## Cs2AgGaCl6 (P-3m1)
DFT (PBE) results
low-frequency dielectric constant: 7.7

## Al3SbAs2 (Cmc21)
DFT (PBEsol) results
low-frequency dielectric constant: 12.3

## Ca3SSe2 (P-6m2)
DFT (PBE) results
low-frequency dielectric constant: 12.7

## Ca6As3BrCl2 (P31m)
DFT (PBEsol) results
low-frequency dielectric constant: 9.9

## Rb2Sn2O3 (R-3m)
DFT (PBEsol) results
remark: doubtful
low-frequency dielectric constant: 10.5

## Sc2GaN3 (Cmc21)
DFT (r2SCAN) results
low-frequency dielectric constant: 21.2

## Al5InP2As3Sb (P1)
DFT (PBE) results
remark: doubtful
low-frequency dielectric constant: 12.3

## rock-salt lithium bromide
DFT (PBEsol) results
low-frequency dielectric constant: 12.3
measured: static permittivity 13.2 (single crystal, 293 K, at 1 kHz)

## CdZnCl4 (C2/m)
PBE+D3(BJ) results
low-frequency dielectric constant: 8.6

## TiSiN2O (Cm)
DFT (PBE) results
low-frequency dielectric constant: 15.2

## rhombohedral lanthanum aluminum oxide
DFT (PBEsol) results
low-frequency dielectric constant: 26.7
measured: static permittivity 23.4 (perovskite, at microwave frequency)

## Ag3NbTe3S (R3m)
DFT (PBEsol) results
low-frequency dielectric constant: 8.0

## CaMgF4 (P4/mmm)
DFT (PBEsol) results
low-frequency dielectric constant: 11.5

## Ca2BrCl3 (Pm)
DFT (PBEsol) results
low-frequency dielectric constant: 7.3

## LaY2H6F3 (R-3m)
DFT (PBEsol) results
low-frequency dielectric constant: 15.0

## InGa2Al2P5 (Imm2)
DFT (PBEsol) results
low-frequency dielectric constant: 12.1

## Zn4TeSe2S (P-42m)
DFT (PBEsol) results
remark: doubtful
low-frequency dielectric constant: 10.6

## AlInB3N5 (Cm)
DFT (PBEsol) results
low-frequency dielectric constant: 11.5

## alpha-gallia
DFT (PBEsol) results
low-frequency dielectric constant: 15.0
measured: Ga2O3 (alpha, corundum, R-3c): static permittivity 12.14 (film, in the basal plane, 300 K, infrared ellipsometry with LST relation)

## LiSr3AsO6 (R-3c)
DFT (PBEsol) results
low-frequency dielectric constant: 13.3

## CsNaF2 (R-3m)
DFT (PBE) results
low-frequency dielectric constant: 11.4

## ZnCd3Te4 (P-43m)
DFT (PBEsol) results
remark: doubtful
low-frequency dielectric constant: 12.4

## CsAlO2 (Fd-3m)
DFT (PBE) results
low-frequency dielectric constant: 13.2

## lanthanum lutetium oxide (P3m1)
DFT (PBE) results
low-frequency dielectric constant: 23.6
measured: LaLuO3 (perovskite, Pnma): static permittivity 22 (single crystal)

## ZnCdGa4O8 (F-43m)
DFT (PBEsol) results
low-frequency dielectric constant: 11.6

## Si2SeS3 (Cm)
PBE+D3(BJ) results
low-frequency dielectric constant: 5.8

## ZrSiO4 (P2)
DFT (r2SCAN) results
low-frequency dielectric constant: 6.4
measured: ZrSiO4 (phase not stated): static permittivity 12 (293 K)

## rock-salt zinc(II) oxide
DFT (PBE) results
low-frequency dielectric constant: 30.2
measured: ZnO (wurtzite, P63mc): static permittivity 8.5 (averaged)

## Be2SeS (P-4m2)
DFT (r2SCAN) results
low-frequency dielectric constant: 7.3

## Y3In2Al2GaN8 (Cm)
DFT (PBEsol) results
low-frequency dielectric constant: 47.5

## ZnTe (F-43m)
DFT (PBEsol) results
remark: doubtful
low-frequency dielectric constant: 11.5
measured: static permittivity 10.4 (zincblende)

## AlGa3O6 (Pm)
DFT (PBEsol) results
low-frequency dielectric constant: 23.8